Computed values

CsC2O2 (C2/m) by HISS => calculated largest gap near EF 4.745 eV, calculated HOMO-LUMO gap 4.745 eV
ilmenite-type MgGeO3 (R-3, rhombohedral), carbon substituting for germanium, site fraction 1/8 by evGW@r²SCAN => calculated largest gap near EF 6.578 eV, calculated HOMO-LUMO gap 6.578 eV [measured: undoped MgGeO3 (Pbca): optical gap = 5.68 eV (polycrystal, 295 K, diffuse reflectance)]
tetragonal Ca2LaAgF8 (I4/mmm, tetragonal), strontium substituting for calcium, site fraction 1/4 by HSE06 hybrid DFT => calculated largest gap near EF 5.562 eV, calculated HOMO-LUMO gap 5.562 eV
trigonal Bi2Sb4Te9 (P3m1, trigonal) by HSE06+D3(BJ) => calculated largest gap near EF 0.578 eV, calculated HOMO-LUMO gap 0.578 eV
monoclinic Pb4Hf3TiO12 (Pm, monoclinic) by HSE06 hybrid DFT => calculated largest gap near EF 4.023 eV, calculated HOMO-LUMO gap 4.023 eV
triclinic Ga6Al2P7Sb (P1, triclinic), neutral antisite gallium on the phosphorus sublattice (site 7 of 7), supercell of 32 atoms by HSE06 hybrid DFT => calculated largest gap near EF 0.850 eV, calculated HOMO-LUMO gap 0.000 eV
monoclinic In5Ga3As8 (Pm, monoclinic), neutral indium vacancy (site 4 of 5), supercell of 32 atoms by HSE06 hybrid DFT => calculated largest gap near EF 0.525 eV, calculated HOMO-LUMO gap 0.000 eV
rhombohedral Ga2Al3N5 (R3m, rhombohedral), silicon substituting for aluminum (site 1 of 3), site fraction 1/21 by HSE06 hybrid DFT => calculated largest gap near EF 4.112 eV, calculated HOMO-LUMO gap 0.000 eV [measured: Ga2Al3N5 (alloy, P63mc): band gap = 5.0 eV (film, 10 K, band-edge photoluminescence peak)]
tetragonal SrCu2SiS4 (I-42m, tetragonal), indium substituting for silicon, site fraction 1/4 by DFT (PBEsol) (remark: doubtful: the moment doesn't fit the electron count, so bands are partly filled on this k-mesh) => calculated largest gap near EF 0.989 eV, calculated HOMO-LUMO gap 0.000 eV [measured: undoped SrCu2SiS4 (trigonal): band gap = 3.4 eV]
NaSnBr3, Cl substituting for Br (next to 3 Na and 3 Sn) in a sheet, 1 in 12 by r²SCAN+D3(BJ)+SOC => calculated largest gap near EF 2.639 eV, calculated HOMO-LUMO gap 2.639 eV
MnBiS2Br (C2/m), In substituting for Mn (next to 4 Br and 2 S), 1 in 6 by r2SCAN meta-GGA (remark: not the ground state) => calculated largest gap near EF 0.547 eV, calculated HOMO-LUMO gap 0.222 eV
HgZn5S3Se3 (Pm), neutral Se vacancy (site 2 of 3), 24-atom cell by HSEsol => calculated largest gap near EF 1.856 eV, calculated HOMO-LUMO gap 1.856 eV
rhombohedral Mg2Cd2Se3Te (R3m, rhombohedral), neutral copper interstitial, supercell of 32 atoms by HSE06 hybrid DFT => calculated largest gap near EF 1.257 eV, calculated HOMO-LUMO gap 0.000 eV
Sr2H3B5O11 (C2), neutral B vacancy (site 3 of 3), 42-atom cell by HSEsol => calculated largest gap near EF 3.578 eV, calculated HOMO-LUMO gap 2.621 eV, cell spin magnetic moment 1 μ_B, maximum local spin moment 0.687 μ_B
SrZnO2 (P3121), neutral O vacancy, 36-atom cell by HSE06 hybrid DFT => calculated largest gap near EF 2.798 eV, calculated HOMO-LUMO gap 2.798 eV [measured: SrZnO2 (Pnma): band gap = 3.95 eV (nanostructure, optical absorption edge)]
rhombohedral SrI2 (R-3m, rhombohedral), selenium substituting for iodine (site 2 of 2), site fraction 1/16 by r²SCAN+D4 => calculated largest gap near EF 3.255 eV, calculated HOMO-LUMO gap 0.952 eV
gasparite-(La) (LaAsO4), silicon substituting for arsenic, site fraction 1/4 by DD-PBE0 => calculated largest gap near EF 4.250 eV, calculated HOMO-LUMO gap 3.196 eV, cell spin magnetic moment 1 μ_B, maximum local spin moment 0.710 μ_B
orthorhombic PbCd7S8 (Amm2, orthorhombic), arsenic substituting for sulfur (site 3 of 4), 12.5% As doping by HSE06 hybrid DFT => calculated largest gap near EF 0.667 eV, calculated HOMO-LUMO gap 0.000 eV
chalcopyrite MgGeP2, platinum substituting for germanium, site fraction 1/8 by DFT-LDA => calculated largest gap near EF 0.653 eV, calculated HOMO-LUMO gap 0.000 eV [measured: undoped MgGeP2 (sphalerite, F-43m): band gap = 2.0 eV]
Lu2MnSe4 spinel by RS-DDH => calculated largest gap near EF 1.498 eV, calculated HOMO-LUMO gap 1.498 eV, maximum local spin moment 4.432 μ_B
orthorhombic Bi2SiO5 (Cmc2_1, orthorhombic), titanium substituting for bismuth, site fraction 1/8 by r²SCAN-L (remark: doubtful) => calculated largest gap near EF 2.624 eV
hexagonal CsH (P-6m2, hexagonal), barium substituting for cesium, site fraction 1/18 by SOGGA => calculated largest gap near EF 2.358 eV, calculated HOMO-LUMO gap 0.000 eV [measured: CsH (Fm-3m): band gap = 4.4 eV (at zero pressure)]
GaSb, tungsten substituting for gallium, site fraction 1/16 by HSE06 hybrid DFT => calculated largest gap near EF 0.504 eV, calculated HOMO-LUMO gap 0.000 eV [measured: undoped GaSb (F-43m): band gap = 0.67 eV (298 K)]
P (Amm2), neutral H interstitial, 24-atom cell by HSE06+D3(BJ) => calculated largest gap near EF 1.071 eV, calculated HOMO-LUMO gap 0.000 eV [measured: undoped P (bulk phosphorene (black phosphorus)): band gap = 0.3 eV (298 K, bulk)]